DFT results

LaGaAl (No. 194), Ge-on-Ga substitution, 1 of 8 replaced | hybrid DFT (HSE06) | substitution energy: -0.47 eV
LTO La2NiO4 | DFT-PBEsol | lattice parameter along the a axis: 5.299 Å | lattice parameter b: 12.79 Å | c-axis lattice parameter: 5.353 Å; vs measured: a = 5.442, b = 12.49, c = 5.536 Å (diffraction, on the paper's own axes)
bromine(I) chloride (No. 63), neutral Br-on-Cl antisite defect, simulation box of 32 atoms | r2SCANh | calculated largest eigenvalue gap in the neighborhood of the Fermi level: 2.674 eV | calculated E_gap (HOMO-LUMO): 2.674 eV
ordered W0.375Mo0.625 (No. 99), Pb-on-Mo substitution (site 2 of 4), 1 of 20 replaced | hybrid DFT (HSE06) | substitution energy: 2.68 eV
Cs2Sr2AsBi (No. 99), neutral As-site vacancy, 24-atom simulation cell, with respect to the elemental phases | r2SCAN+D3(BJ) | formation energy: 4.11 eV
Zr6AlO(11-20) surface (No. 148), 12.5 Å thick film | r2SCAN+SOC | work function φ: 3.59 eV
iridium monosilicide(100) surface (No. 14), 8.4 Å thick film | r2SCAN+rVV10 | work function φ: 5.11 eV; vs measured: IrSi (Pnma): work function 5.08 eV (photoemission in UHV)
TaRu, thin (010)-oriented layer, ≈10-Å-thick layer | hybrid DFT (HSE06) | electronic density of states near the Fermi level (within about 0.2 eV): 0.488 states/eV per atom
Cu2In2SeS3 (C2) | DFT (r2SCAN) | B0: 70 GPa
Pt2Ag3 (No. 84) | DFT-PBEsol | B0: 169 GPa
Ta6Mo(10-10) surface (No. 148), 10.5 Å thick film | HISS | calculated Eg: 0.00 eV
As2S5 (Fdd2) | DFT-PBEsol | formation energy from the elements: -0.07 eV per atom; vs measured: As2S5 (amorphous): formation enthalpy -34.76 kcal/mol (298 K)
scandium polonide (No. 194) | DFT (LDA) | formation energy from the elements: -0.74 eV per atom
BaMnCoP2 (I-4m2), (100) surface, 3.8 Å film | DFT (r2SCAN) | net magnetization: 1.05 μ_B/atom
NiSn6Bi(110) surface (No. 12), 3.4 Å thick film | HISS (remark: doubtful) | work function φ: 4.60 eV
tetragonal sodium tetrahydridoborate(001) surface (No. 137), 11.6 Å thick film | DFT-PBEsol | EA: 0.96 eV
ordered Ta0.5Nb1.5C(010) surface (No. 31), 10.9 Å thick film | r2SCAN+SOC | electronic density of states near the Fermi level (within about 0.2 eV): 0.554 states/eV per atom
Co3NiAl3(11-20) surface (No. 160), 6.6 Å thick film | DFT (r2SCAN) | net magnetization: 0.83 μ_B/atom
Sr2Cu (Pnma), (010) surface, 6.4 Å film | DFT-PBEsol | work function φ: 2.75 eV
zircon-type hafnium(IV) silicate | OFR2 | formation energy from the elements: -3.27 eV per atom; vs measured: formation enthalpy -2050.6 kJ/mol (hafnon (zircon structure), 298 K, drop solution calorimetry)
W2Mo7Pt3 (No. 6), neutral Pt-on-W antisite defect, simulation box of 24 atoms | HSE03 | electronic density of states near the Fermi level (within about 0.4 eV): 0.639 states/eV per atom
Ba2CaPd3Bi4 (P-4m2) | OFR2 | electronic density of states near the Fermi level (within about 0.4 eV): 0.472 states/eV per atom
Mg2RuFeO6 (R3), neutral Ru-on-Fe antisite, 40-atom cell | DFT (r2SCAN) (remark: doubtful) | average outward displacement of the defect's nearest neighbors: -0.023 Å | maximum displacement of a host atom from its unrelaxed position: 0.092 Å
Pb7Se6Te(100) surface (No. 12), 13.6 Å thick film | DFT (LDA) | calculated direct band gap: 0.923 eV
Mg2LaInSi (No. 107) | DFT (r2SCAN) | atomic volume: 23.9 Å³/atom
FePt3 (No. 194), neutral Pt-site vacancy, simulation box of 24 atoms | DFT-PBEsol | electronic density of states near the Fermi level (within about 0.4 eV): 0.974 states/eV per atom | spin polarization around the Fermi energy: -22.93 % | maximum atom-resolved spin moment: 3.230 μB
SrScCuTe3 (P21/m), (010) surface, 8.4 Å film | DFT (LDA) | EA: 3.81 eV
Zr2PS2 (No. 166) | r2SCAN+D3(BJ) | lattice parameter along the a axis: 3.674 Å | c-axis lattice parameter: 26.72 Å | theoretical density: 4.426 g/cm3 | mean nearest-neighbour (NN) spacing: 2.577 Å | average layer-to-layer distance: 8.907 Å
KCdAs (P4/nmm), (100) surface, 9.0 Å film | TASK | ionization potential (IP): 2.93 eV
TiV2Se6, neutral Ti-on-vanadium antisite defect in a sheet, simulation box of 27 atoms | DFT-PBEsol | electronic density of states near the Fermi level (within about 0.4 eV): 0.517 states/eV per atom | spin polarization around the Fermi energy: 9.57 % | maximum atom-resolved spin moment: 0.764 μB
Fe6Ga (No. 166) | HISS | net magnetization: 2.41 μ_B/atom
ScHf2Ir9 (No. 123), neutral Ir-site vacancy (site 1 of 4), 24-atom simulation cell, with respect to the elemental phases | DFT-PBEsol | formation energy: 2.79 eV